With PBE+D3(BJ), we obtain for Bi2Te2Se (space group R-3m, No. 166) (-4.5% biaxial strain in the (0001) plane, other dimensions held) a softest optical mode frequency at q = 0 (negative if unstable) of 45.99 cm⁻¹.

Calculations on awaruite (FeNi3) with SCAN (remark: doubtful) yield an average Fermi velocity of 3.905 10⁵ m/s.

Calculations on WMo3S6Se2 (space group P3m1, No. 156) (+3% biaxial strain in the (0001) plane, other dimensions held) with PBE+D3(BJ) (remark: doubtful: the gap is so narrow that the bands may be crossed or inverted) yield a calculated Eg^dir of 0.605 eV.

Calculations on NbNiCo2 (space group P4/mmm) (on the lattice of NbRhCo2) with LDA (VWN) yield a net magnetic moment μ of 0.18 μB per atom.

Calculations on Ti3Pd5 (space group P4/mmm, No. 123) with DFT-PBEsol yield an a-axis lattice constant of 3.257 angstrom, a cell parameter along the c axis of 11.33 angstrom, a volumetric mass density of 9.335 g/cc and a mean nearest-neighbor separation of 2.643 angstrom. Experimentally, it has a = 3.263, c = 11.436 Å (tetragonal tP8).

Calculations on WSn2 (space group P6222) with DFT (LDA) yield a calculated band-gap energy of 0.00 eV.

Calculations on AlBNP (space group P-6m2, No. 187) with MACE-MPA-0+D3(BJ) (machine-learned potential) (remark: doubtful: it relaxed to a cell whose proportions differ from the given one's by over 8%) yield an atomic volume of 13.7 A^3/atom.

With PET-OMat-S (machine-learned potential), we obtain for BAlAsN (space group P3m1, No. 156) (remark: without LO-TO splitting) a maximum zone-center phonon frequency (no LO-TO splitting) of 812 cm⁻¹.

With DFT-PBEsol, we obtain for NbO2 (space group I4_1/a, No. 88) (+1.5% biaxial strain in the (001) plane, other dimensions held) an E_strained − E_unstrained of 7.039 meV/atom and an average in-plane stress (σxx + σyy)/2 (tensile > 0) of 6.880 GPa.

Calculations on In2AlGaP4 (space group P3m1) with HSE06@PBE yield a calculated Eg^dir of 1.710 eV.

With DFT-PBEsol, we obtain for Zr4In2BO (space group P-3m1, No. 164) (at 8 GPa) an atomic volume of 17.1 A^3/atom.

With PBEsol+U, we obtain for rutile NiF2 (remark: without LO-TO splitting) a maximum zone-center phonon frequency (no LO-TO splitting) of 536 cm⁻¹.

Calculations on Mo5Ni (space group Cmmm) (at 7.5 GPa) with DFT-PBE yield an atomic volume of 14.7 A^3/atom.

With DFT-PBEsol, we obtain for PbSiGe2 (space group P-4m2) an a-axis lattice constant of 4.144 angstrom, a cell parameter along the c axis of 6.012 angstrom, a volumetric mass density of 6.120 g/cc, a mean nearest-neighbor separation of 2.507 angstrom, a shortest Si nearest-neighbour distance of 2.450 angstrom and a longest Si–X distance (X = first-shell neighbor) of 2.450 angstrom.

With DFT-PBE, we obtain for HFeSe2 (space group Pnnm, No. 58) (-1% biaxial strain in the (001) plane) an atomic volume of 14.1 A^3/atom.

With GFN1-xTB (tight binding), we obtain for Ga2InPAs2 (space group I-4m2, No. 119) an atomic volume of 24.2 A^3/atom.

Calculations on Fe3Zn (space group Pm-3m) with DFT-PBEsol yield a softest optical mode frequency at q = 0 (negative if unstable) of 204.1 cm⁻¹.

With rVV10, we obtain for GeSb2S2Te2 (space group R3m, No. 160) an atomic volume of 27.9 A^3/atom.

Calculations on rock-salt PbTe (space group Fm-3m, No. 225) with DFT-PBEsol yield a polycrystalline Poisson's ratio ν (Hill average) of 0.247, a longitudinal wave velocity of the polycrystalline aggregate of 3.135 km/s, a shear sound speed (polycrystalline) of 1.818 km/s and a Debye temperature from elastic constants of 186.7 K. Experiment gives PbTe (Fm-3m) a Poisson's ratio of 0.27 (cubic, 293 K, polycrystal average from single-crystal data), a longitudinal speed of sound of 2.9 km/s (NaCl type), a transverse speed of sound of 1610 m/s (300 K, ultrasonic pulse-echo) and a Debye temperature of 127 K (NaCl type, 298 K, diffraction, X-ray Debye-Waller factors).

Calculations on HfZr3N4 (space group Cmmm, No. 65) (+1.6% biaxial strain in the (010) plane) with DFT-PBE yield an a-axis lattice constant of 6.586 angstrom, a b-axis length of 9.110 angstrom, a cell parameter along the c axis of 3.289 angstrom, a volumetric mass density of 8.551 g/cc, a mean nearest-neighbor separation of 2.269 angstrom and a shortest Zr nearest-neighbour distance of 2.278 angstrom.

Calculations on Pt3PdSi2 (space group Amm2, No. 38) with DFT (LDA) (remark: doubtful: it includes the strain energy of another functional's geometry) yield a ΔEf of -0.70 eV per atom.

With DFT-r2SCAN, we obtain for Sr4CuCoN4 (space group C2/m, No. 12) (+1% biaxial strain in the (001) plane) an atomic volume of 18.5 A^3/atom.

Calculations on Cd3ZnS2Se2 (space group Cm) with r2SCAN+rVV10 yield a ΔEf of -0.78 eV per atom.

With DFT (LDA), we obtain for AlBN2 (space group P-6m2, No. 187) a calculated band-gap energy of 2.30 eV.

Calculations on NiIn2 (space group I4/mmm) with SevenNet-0 (machine-learned potential) yield an elastic tensor component C11 of 91.02 GPa, an elastic tensor component C12 of 82.96 GPa, an elastic tensor component C13 of 59.96 GPa, an elastic tensor component C33 of 88.22 GPa and an elastic tensor component C44 of -15.23 GPa.

Calculations on wurtzite GaN (space group P6_3mc, No. 186) with Tersoff (force field) yield an atomic volume of 11.4 A^3/atom. Experiment gives it a volume of 11.52 Å³/atom (diffraction).

Calculations on Rb6InAlO6 (space group Cm, No. 8) with DFT-PBE yield a conduction-band effective mass of 0.41 m_0.

With DFT-PBEsol, we obtain for PdNi2 (space group Immm, No. 71) (spins ferromagnetic) a calculated band-gap energy of 0.00 eV.

With DFT-PBE, we obtain for Sn3GeO8 (space group Immm, No. 71) (-1.5% uniaxial strain along [010]) a longest Sn–X distance (X = first-shell neighbor) of 2.110 angstrom and an average lateral strain of 0.225 %.

Calculations on LaYV2O6 (space group Pmn2_1, No. 31) with SevenNet-0 (machine-learned potential) yield a shear modulus (VRH average) of 36.02 GPa and a Hill Young's modulus EH of 100.2 GPa.

With PBEsol+D3, we obtain for rhombohedral CsGeCl3 (space group R3m) (on the lattice of CsGeBr3) a calculated band-gap energy of 1.73 eV.

With DFT-PBEsol, we obtain for GaNi2Al (space group Fm-3m, No. 225) an a-axis lattice constant of 5.731 angstrom, a volumetric mass density of 7.555 g/cc and a mean nearest-neighbor separation of 2.482 angstrom.